How well do first-principles methods describe LiEuGe2 (Pnma)?

Volume: calculated: r²SCAN 21.51 Å³/atom; PBE+U 22.6 Å³/atom | expt.: 22.07 Å³/atom (200 K, diffraction)